## danburite (CaSi2B2O8)
PBE+D3 results
remark: of the electrons alone, at long wavelengths
refraction index: 1.68
birefringence δ: 0.00545
observed: refractive index 1.633 (danburite, at 589 nm), size of the birefringence 0.006 (danburite, single crystal, at 589 nm)

## wolframite-type MgMoO4 in P2/c
PBE+U results
remark: of the electrons alone, at long wavelengths
refraction index: 2.17
birefringence δ: 0.278
observed: MgMoO4 (C2/m): refractive index 1.82 (powder, at 589 nm, least principal value, grain immersion in white light)

## CuB2O4 in I-42d
PBE0 results
remark: of the electrons alone, at long wavelengths
refraction index: 1.77
birefringence δ: 0.0209
observed: refractive index 1.75 (at 589 nm), size of the birefringence 0.0031 (at 800 nm, 293 K, static birefringence at the 1.55 eV probe energy)

## rock-salt CaSe
HSE06 hybrid DFT results
remark: of the electrons alone, at long wavelengths
refraction index: 2.23
birefringence δ: 0.000
observed: refractive index 2.274 (B1, at 589 nm)

## BaNiF4 in Cmc2_1, at the r2SCAN-D3 optimized geometry
HSE06 hybrid DFT results
remark: on the structure from r²SCAN+D3, of the electrons alone, at long wavelengths
refraction index: 1.55
birefringence δ: 0.0396

## bixbyite In2O3 in Ia-3, at the r2SCAN+D4 geometry
r2SCAN meta-GGA results
remark: of the electrons alone, at long wavelengths
refraction index: 2.07
birefringence δ: 0.000
observed: refractive index 1.95 (at 1250 nm)

## ferroelectric LiNbO3
HSE06 hybrid DFT results
remark: of the electrons alone, at long wavelengths
refraction index: 2.13
birefringence δ: 0.0637
observed: refractive index 2.29 (at 600 nm), size of the birefringence 0.0898 (single crystal, at 650 nm)

## CdCl2-type NiI2
HSE06+D3 results
remark: of the electrons alone, at long wavelengths
refraction index: 2.43
birefringence δ: 0.272

## chalcopyrite ZnSnP2 in I-42d, structure from r2SCAN with the rVV10 vdW correction
r2SCAN meta-GGA results
remark: of the electrons alone, at long wavelengths
refraction index: 3.24
birefringence δ: 0.00129

## SmNbO4 in C2/c
HSE06 hybrid DFT results
remark: of the electrons alone, at long wavelengths
refraction index: 2.05
birefringence δ: 0.0996

## cubic InP in F-43m
revPBE+D3 results
remark: of the electrons alone, at long wavelengths
refraction index: 3.26
birefringence δ: 0.000
observed: refractive index 3.17 (at 1500 nm)

## 1T-ZrS2 in P-3m1
revPBE results
remark: it relaxed far from the starting structure; of the electrons alone, at long wavelengths
refraction index: 2.42
birefringence δ: 1.27
observed: refractive index 3.14 (in the basal plane)